{"formula": "rock-salt GaTe", "sg": "Fm-3m", "case": "-2% uniaxial strain along [111]", "xc": "HISS+SOC", "atomic volume [Å³/atom]": 25.0, "observed": "unstrained GaTe (C2/m): volume = 29.94 Å³/atom (diffraction)"}
{"formula": "Rb₂LiRhBr₆", "sg": "#164", "case": "+2% uniaxial strain parallel to [112̄0]", "xc": "DFT (PBEsol)", "energy relative to the unstrained structure [meV/atom]": 0.759, "uniaxial stress σ (positive in tension) [GPa]": 0.398}
{"formula": "Hf2AgCu", "sg": "P4mm", "xc": "MS-PBEl", "theoretical band gap [eV]": 0.00}
{"formula": "chalcopyrite copper aluminium diselenide", "xc": "r²SCAN+D3(BJ)", "formation energy [eV/atom]": -0.73}
{"formula": "Bi₂OS₂", "sg": "#129", "case": "applied [001]–[100] shear of +2.25%", "xc": "rVV10", "remark": "without LO-TO splitting", "top zone-centre optical mode [1/cm]": 446}
{"formula": "BaCaIrGa", "sg": "#160", "xc": "DFT (PBEsol)", "formation energy [eV/atom]": -0.41}
{"formula": "Ag₂CuAl₃", "sg": "#65", "case": "at the lattice parameters of Ru₂CuAl₃", "xc": "r2SCAN meta-GGA", "N(E) within ~0.2 eV of E_F [states/eV per atom]": 0.257}
{"formula": "Al₃Pb", "sg": "#221", "xc": "r²SCAN+rVV10", "atomic volume [Å³/atom]": 20.4}
{"formula": "NaBeP", "sg": "P4/nmm", "xc": "PET-OMAD-S (machine-learned potential)", "compression modulus [GPa]": 52}
{"formula": "MoRu2Ag", "sg": "P4/mmm", "xc": "r2SCAN meta-GGA", "atomic volume [Å³/atom]": 15.1}
{"formula": "KLiZnTe₂", "sg": "#156", "xc": "SevenNet-l3i5 (machine-learned potential)", "second-order elastic constant C44 [GPa]": 9.53, "Poisson's ratio (Voigt–Reuss–Hill average)": 0.299, "longitudinal wave velocity of the polycrystalline aggregate [km/s]": 3.043, "aggregate shear-wave velocity V_S [km/s]": 1.628, "Θ_D (elastic) [K]": 173.5}
{"formula": "Sc₃PdAl₃Si₂", "sg": "#189", "xc": "MACE-MPA-0 (machine-learned potential)", "remark": "without LO-TO splitting", "top zone-centre optical mode [1/cm]": 320}
{"formula": "CaMg", "sg": "#221", "case": "at the lattice parameters of CaZn", "xc": "DFT (PBEsol)", "N(E) within ~0.2 eV of E_F [states/eV per atom]": 0.810, "Fermi velocity averaged over the Fermi surface [10⁵ m/s]": 5.011, "directionally averaged bare plasma frequency [eV]": 5.319, "(ρλ)_avg over directions [10⁻¹⁶ Ω m²]": 10.36}
{"formula": "LaPtI", "sg": "P-3m1", "case": "+2.25% biaxial strain in the (0001) plane", "xc": "rev-vdW-DF2", "remark": "without LO-TO splitting", "top zone-centre optical mode [1/cm]": 163}
{"formula": "HfMo3N4", "sg": "I4/mmm", "xc": "r²SCAN+D3(BJ)", "atomic volume [Å³/atom]": 10.4}
{"formula": "Pd₂Si (palladium silicide)", "sg": "#166", "xc": "r2SCAN meta-GGA", "e-ph resistivity at 300 K (I ∥ ab) [μΩ-cm]": 6.610, "phonon resistivity ρ_ph parallel to c at T = 300 K [μΩ-cm]": 8.824, "λ_ep": 0.222, "mean free path of electrons at 300 K [nm]": 18.71, "observed": "Pd2Si (P-62m): resistivity = 18.91 μΩ cm (single crystal, in the basal plane, 293 K), resistivity = 13.73 μΩ cm (single crystal, along c, 293 K)"}